| Formula | Space group | Case | experimental value | Theory | Remark | Result |
|---|---|---|---|---|---|---|
| FeGa3 | P42/mnm | - | highest zone-centre phonon 332.5 cm⁻¹ (tetragonal, single crystal, 300 K, infrared reflectance) | r2SCAN | without LO-TO splitting | top zone-centre optical mode 346 cm^-1 |
| ZrCoBi | F-43m | -1% uniaxial strain along [110] | - | r2SCAN | - | cell volume per atom 19.6 Å^3/atom |
| Zn2Cd4SeTe5 | #156 | - | - | HSE06 | - | calculated E_gap 1.38 eV |
| Cs2HfF6 | #164 | - | - | HSE06 | - | calculated Eg (direct) 9.589 eV |
| Ca2ZnAl3 | #166 | - | - | r2SCAN | - | ρph(300 K) in the ab plane 12.15 μΩ-cm; phonon contribution to the c-axis resistivity at 300 K 15.54 μΩ-cm; λe-ph 0.426; electronic MFP λe (T = 300 K) 8.674 nm |
| GaAl4As4P | #119 | - | - | r2SCAN | doubtful | average electron effective mass 0.34 m_0 |
| Si4Ge3Sn | #6 | - | - | HSE06 | - | calculated Eg (direct) 0.406 eV |
| Hf2Ta2CN2 | #44 | - | - | r2SCAN | - | calculated E_gap 0.00 eV |
| Li2BaMg2Ge2 | #166 | - | volume 22.88 Å³/atom (298 K, diffraction) | r2SCAN | - | cell volume per atom 22.8 Å^3/atom |
| InAlAsP | P-4m2 | - | - | r2SCAN | doubtful | κL,c(300 K) 15.86 W m⁻¹ K⁻¹ |
| Pd4InGaAl4 | #12 | at 3 GPa | - | HISS | - | cell volume per atom 16.3 Å^3/atom |
| ZrTi2Mo | #123 | - | - | PET-OMat-S (machine-learned potential) | - | heat of formation -0.03 eV per atom |
| Ba2Au2SnSbGe4 | #38 | - | - | PET-OMat-S (machine-learned potential) | - | heat of formation -0.46 eV per atom |
| TiRu2 | Fd-3m | on the lattice of TiCo2 | - | TPSS | - | calculated E_gap 0.00 eV |
| ScMgPd6 | #123 | - | - | PBEsol | - | bulk modulus 159 GPa |
| Au3Cu | Pm-3m | +2% biaxial strain in the (110) plane, other dimensions held | - | r2SCAN | - | average nearest-neighbor distance 2.836 Å; shortest Au–X distance (X in the first shell) 2.836 Å; largest Au–ligand distance in the first coordination shell 2.893 Å |